Simulation summary

silica (SiO₂) (space group P2₁), (100) facet, 13.1 Å thin film by PBEsol -> calculated direct gap E_g,dir 1.493 eV [measured: bulk SiO2 (P42/mnm): optical gap 8.75 eV (single crystal, 290 K, optical absorption threshold)]
HfTiN₂ (space group P4/mmm), neutral V_{Ti}, +2% biaxial strain in the (001) plane, 32-atom supercell by PBEsol -> average DOS within approximately ±0.4 eV of the Fermi level 0.392 states/eV per atom
SnSi₅ (space group P2₁/m) by GFN1-xTB (tight binding) -> polycrystalline transverse sound velocity 3.560 km s⁻¹, Debye temperature from elastic constants 414.1 K
HfSn₂S₆ (space group C2/m) by PBE+D3(BJ) -> a-axis length 19.05 Å, lattice parameter b 3.640 Å, cell parameter along the c axis 5.809 Å, theoretical density 5.015 g/cm³, avg. NN distance r_NN 2.559 Å, conventional unit cell angle β 91.23 deg
(112̄0) TlGaPAs surface (space group R3m), 4.1 Å thin film by LDA -> CBM depth below vacuum 4.11 eV
(110) GeSiO₄ surface (space group I4₁md), 8.6 Å thin film by PBE -> ionization potential 8.35 eV
antimony selenide (Sb₂Se₃) (space group Pnma), neutral Oᵢ, Sb-rich environment, 40 atoms per supercell by PBE (remark: doubtful: it includes the strain energy of another functional's geometry) -> energy of formation 0.08 eV
copper aluminate spinel by PBEsol -> enthalpy of formation -2.28 eV/atom [measured: formation enthalpy -1823 kJ/mol, or -2.6984 eV/atom (298 K)]
(101̄0) HfRe₂ surface (space group P6₃/mmc), 13.6 Å thin film by PBEsol -> work function Φ 4.14 eV
silicon disulfide (SiS₂) (space group P2₁/c), 2D sheet, number of layers: 2 by LDA -> hole conductivity effective mass (directional harmonic mean) 1.139 m_e
PZT 50/50 (Pb₂ZrTiO₆) (space group Amm2) by PBEsol -> enthalpy of formation -2.47 eV/atom
NbWMo (space group Fmm2), (010) surface, 11.2 Å film by LDA -> γ_surf 3.16 J/m2
HfZrSe4 (space group P-3m1), neutral Se vacancy (next to 3 Hf), 24-atom cell by PBE+D3(BJ) (remark: doubtful: the moment doesn't fit the electron count, so bands are partly filled on this k-mesh) -> cell spin magnetic moment 1.147 μ_B, maximum site-projected spin moment 0.134 μ_B
(010) B33 ZrNi surface, 4.9 Å thin film by PBEsol -> average DOS within approximately ±0.2 eV of the Fermi level 1.035 states/eV per atom
Hf₃CN₂ (space group I4/mmm) by r2SCAN -> mean atomic volume 11.9 Å^3/atom
(010) WPdSi surface (space group Pnma), 5.5 Å thin film by PBE -> avg. NN distance r_NN 2.431 Å, film thickness t from the outermost nuclear positions 4.086 Å, shortest interatomic distance d_min 2.364 Å
(010) Sn₂Si₂Ge₃C surface (space group Cm), 7.8 Å thin film by r2SCAN -> average DOS within approximately ±0.2 eV of the Fermi level 0.298 states/eV per atom
Al₆P₃Sb₂As (space group C2), neutral P_{Sb}, supercell of 36 atoms by PBE -> average outward displacement of the defect's nearest neighbors -0.211 Å, greatest distance moved by any host atom 0.223 Å
(001) B1 aluminum nitride surface, 12.2 Å thin film by r2SCAN -> CBM depth below vacuum 1.08 eV [measured: AlN (wurtzite, P63mc): electron affinity 1.9 eV (298 K)]
rhombohedral chromium(III) chloride, 2D sheet, number of layers: 2 by rev-vdW-DF2 -> cleaving energy 0.23 J/m2
cubic strontium titanate (space group Pm3̄m) by PET-OMAD-S (machine-learned potential) -> mean atomic volume 11.8 Å^3/atom [measured: volume 11.91 Å³/atom (diffraction)]
ZnSiPAs, thin (112̄0)-oriented layer, ≈8-Å-thick layer with the outermost As substituted by Sb, indices in the ordered crystal's lattice basis by optB86b-vdW -> work function Φ 4.89 eV
NaHS (space group P21/m) by HSE06 -> calculated direct gap E_g,dir 4.388 eV
ScAlN2 (space group Cm) by vdW-DF-cx -> CBM effective mass 0.35 m_e